DFT results

Crystal; Space group; System; Theory; Remark; Result; measured
rhombohedral Pd3Te8; R-3; P = 2 GPa; MACE-MPA-0 (machine-learned potential); -; volume 25.3 A^3/atom; -
monoclinic Ca3Al2In4; C2/m; -; PET-OMAD-S (machine-learned potential); -; "polycrystalline shear modulus in the Voigt-Reuss-Hill approximation 29.35 GPa; E_Hill 72.00 GPa; νH 0.227; polycrystalline longitudinal sound velocity 4.165 km s⁻¹; polycrystalline transverse sound velocity 2.477 km s⁻¹; ΘD (elastic) 281.4 K"; -
tetragonal TaW5Mo4; P4/mmm; -1.5% biaxial strain parallel to (001); DFT (LDA); doubtful; electronic DOS in a window of about ±0.2 eV centered on the Fermi energy 0.571 states/eV per atom; -
orthorhombic UAg2; Cmcm; -; hybrid DFT (HSE06); -; volume 23.7 A^3/atom; -
monoclinic Ag2Cd2InGa; Pm; -; DFT (r2SCAN); -; calculated energy gap 0.00 eV; -
cubic Co7Sn; Fm-3m; -; DFT (r2SCAN); -; "spin polarization near the Fermi level -45.46 %; polycrystalline shear modulus in the Voigt-Reuss-Hill approximation 71.95 GPa; E_Hill 189.7 GPa; C11 213.3 GPa; C12 154.8 GPa; C44 129.3 GPa"; -
tetragonal Mo2Ag2CuAl3; P4mm; -; hybrid DFT (HSE06); -; compression modulus 147 GPa; -
tetragonal SrLaRu2Si2; P4mm; -; r2SCAN+SOC; -; electronic DOS in a window of about ±0.2 eV centered on the Fermi energy 0.628 states/eV per atom; -
orthorhombic Na2CoSe2; Ibam; magnetic configuration: parallel; DFT (PBEsol); -; calculated energy gap 0.00 eV; -
trigonal Co2Al2Si; P-3m1; -; hybrid DFT (HSE06); -; calculated energy gap 0.00 eV; -
NaCl-type neptunium monosulfide; -; +1.6% biaxial strain parallel to (001); DFT (PBEsol); doubtful; E_strained − E_unstrained 8.901 meV/atom; -
CdHgZn2S4; C2; -; DFT (PBEsol); -; volume 21.9 A^3/atom; -
tetragonal Fe5Co4Ni; P4/m; under +1.5% shear between [100] and [001]; optPBE-vdW; -; net magnetization 2.08 Bohr magnetons per atom; unstrained Fe5Co4Ni (alloy, Im-3m): saturation moment per atom = 2.126 μB (300 K, VSM saturation at room temperature)
GaAl5P4Sb2; Cm; -; DFT (LDA); doubtful: it includes the strain energy of another functional's geometry; ΔHf -0.37 eV/atom; -
rhombohedral In3VO7; R3m; -2% biaxial strain parallel to (0001); PET-MAD-S 1.6+D3(BJ) (machine-learned potential); -; "E_strained − E_unstrained 2.310 meV/atom; average in-plane stress (σxx + σyy)/2 (tensile > 0) -1.205 GPa"; -
2H-WSSe; -; -; r2SCAN+rVV10; -; compression modulus 46 GPa; -